DFT results

CaZnSb2 (No. 139) | PET-OMAD-S (machine-learned potential) | formation enthalpy -0.53 eV per atom
tetragonal double perovskite Cs2AgAuCl6, under uniaxial strain of +2.4% in the [001] direction, other dimensions fixed | PBEsol | lowest optical-branch frequency at the BZ center (negative for an imaginary mode) 33.37 cm-1
Fe3Co2 (No. 164), under biaxial strain of -4.5% in the (0001) plane | LDA | total magnetic moment per atom 2.11 μ_B/atom
Ag5Sn2 (P4/mmm) | HSE06 | formation enthalpy 0.06 eV per atom
SnGeSe2 (Imma) | HSE06 | calculated bandgap energy 0.00 eV
fcc titanium | PBEsol | V/N 16.6 Å3/atom; vs expt.: Ti (P63/mmc): volume 17.66 Å³/atom (diffraction)
PbB2F8 (No. 164) | r2SCAN+rVV10 | formation enthalpy -2.97 eV per atom
Ti2In (No. 63) | PBEsol | V/N 17.9 Å3/atom